[r2SCAN] Mn₃AlC (Pm3̄m): magnetization M = 1.3 Bohr magnetons per atom; vs expt.: saturation moment per atom 0.75 μB (cubic perovskite)
[r2SCAN] Ca₂Ni₂Ta₃O₁₀ (Fmm2): magnetization M = 0.1 Bohr magnetons per atom
[PBEsol+U] VAlS₃ (R32): magnetization M = 0.4 Bohr magnetons per atom
[r2SCAN] Sr₃CaV₂O₉ (P6̄2c): magnetization M = 0.0 Bohr magnetons per atom
[LDA] MnTiO₄ (Cmmm), (100)-plane biaxial strain: +2.4%: magnetization M = 0.0 Bohr magnetons per atom
[PBE] Nb2RuIrO8 (Cmmm), -3% uniaxial strain along [010]: magnetization M = 0.1 Bohr magnetons per atom
[r2SCAN] Mn3Al (I4/mmm): magnetization M = 0.4 Bohr magnetons per atom
[SCAN] TiAl₃N₄ (Pm3̄m), lattice parameters set to TiGa₃N₄ values: magnetization M = 0.1 Bohr magnetons per atom
[PBE] NiTaC₂ (Pnma): magnetization M = 0.0 Bohr magnetons per atom
[PBE+U] MgAg₂FeF₇ (Ima2): magnetization M = 0.0 Bohr magnetons per atom
[WC] NiCuAl (F4̄3m), lattice parameters set to RuCuAl values: magnetization M = 0.0 Bohr magnetons per atom
[PBE] TlFeO₃ (R3̄c): magnetization M = 0.6 Bohr magnetons per atom
[PBE+U] LuMn₂O₄ (I4₁/a): magnetization M = 0.0 Bohr magnetons per atom
[PBEsol] Fe₃ZnN (Pm3̄m): magnetization M = 0.9 Bohr magnetons per atom; vs expt.: saturation moment per atom 0.9576 μB (5 K, magnetometry)
[r2SCAN] Li₂TaOsO₆ (R3): magnetization M = 0.3 Bohr magnetons per atom
[SCAN] full-Heusler VFe₂Si: magnetization M = 0.2 Bohr magnetons per atom
[PBEsol] AuNi₂ (I4/mmm), ferromagnetic (100) sheets with alternating magnetization: magnetization M = 0.0 Bohr magnetons per atom
[PBE+U] Sc₃Mn₂FeO₉ (P1̄): magnetization M = 0.5 Bohr magnetons per atom
[r2SCAN] H₂CoO₂ (P3̄m1): magnetization M = 0.6 Bohr magnetons per atom
[LDA (VWN)] V4CN3 (Cmmm), on the lattice of Nb4CN3: magnetization M = 0.0 Bohr magnetons per atom
[r²SCAN+rVV10] CoF₂ (P4₂/mnm), (001)-plane biaxial strain: -3.6%: magnetization M = 0.0 Bohr magnetons per atom
[r2SCAN] La3GdPt4Bi4 (P-43m), -0.75% uniaxial strain along [001]: magnetization M = 0.6 Bohr magnetons per atom
[PBE] LaMn5Al7 (C2): magnetization M = 0.0 Bohr magnetons per atom
[PBEsol] Mn₂P (P6̄2m), magnetic ordering: ferromagnetic: magnetization M = 1.1 Bohr magnetons per atom